1. ordered Mg₀.₂₅Zn₀.₇₅S₀.₅Te₀.₂₅Se₀.₂₅ (Pm, No. 6): HSE computed electronic band gap 2.18 eV
2. SnSi₃C (R3m, No. 160): HSE computed electronic band gap 0.00 eV
3. CuC₃NH₄I (P1̄, No. 2), two-dimensional crystal, 2 monolayers: rVV10 computed electronic band gap 0.94 eV
4. GaSiO₃ (P3̄1m, No. 162): HSE computed electronic band gap 5.22 eV
5. AgInBi (F-43m), (110) surface, 12.0 Å film: LDA computed electronic band gap 0.00 eV
6. Al3In3P2As3Sb (Pmm2): r²SCAN computed electronic band gap 1.00 eV
7. Cu₄Pd₄Pt (I4/mmm, No. 139), (001) slab, film thickness 3.7 Å: HSE computed electronic band gap 0.00 eV
8. Mg8Bi (I4/mmm), (110) surface, 13.7 Å film: HSEsol+SOC computed electronic band gap 0.00 eV
9. PtTiS₄ (I4₁md, No. 109): HSEsol computed electronic band gap 0.00 eV
10. BiZrY (I4/mmm, No. 139): HSE computed electronic band gap 0.00 eV
11. NiRhY₄ (C2/c, No. 15), (001) slab, film thickness 10.1 Å: HSE computed electronic band gap 0.00 eV
12. Zr4GeC2As, (11-20) film, about 8 Å thick, with Sc for the outermost Zr: HSE computed electronic band gap 0.00 eV
13. Al₂Ga₂NP₃ (Cm, No. 8): HSE computed electronic band gap 1.05 eV
14. AgAl (Pm-3m): GGA-PBEsol computed electronic band gap 0.00 eV
15. IrBa₂O₄ (I4/mmm, No. 139): HSE03 computed electronic band gap 0.00 eV; vs experiment: IrBa2O4 (I4/mmm): band gap = 0.11 eV (film, 295 K, optical absorption edge)
16. Ti3CrN4 (R-3m), (11-20) surface, 7.4 Å film: v2-sregTM computed electronic band gap 0.00 eV
17. UKF₆ (R3̄, No. 148), (112̄0) slab, film thickness 7.7 Å: HISS computed electronic band gap 6.14 eV
18. Al₆Cu₃Sr₂ (P6̄2m, No. 189), (101̄0) slab, film thickness 6.7 Å: HSE computed electronic band gap 0.00 eV
19. In₄Ni₄Ca₃, (001) thin film, thickness: approx. 8 Å, indexing: ordered cell, substitution: Ga for outermost In: r²SCAN computed electronic band gap 0.00 eV
20. Zr₃O (P6₃22, No. 182), (112̄0) slab, film thickness 5.6 Å: HSE computed electronic band gap 0.00 eV
21. In₃Ti₄Hf₂ (C2/m, No. 12), (100) slab, film thickness 20.7 Å: HSE computed electronic band gap 0.00 eV
22. Ti2InN (R3m), (11-20) surface, 4.6 Å film: HSE computed electronic band gap 0.00 eV; vs experiment: bulk Ti2InN (Cr2AlC type, P63/mmc): band gap = 0 eV (a metal, no gap)
23. ZnInPS (R3m): HSE computed electronic band gap 1.68 eV
24. Heusler InPd₂Ti, (110) slab, film thickness 4.5 Å: r²SCAN computed electronic band gap 0.00 eV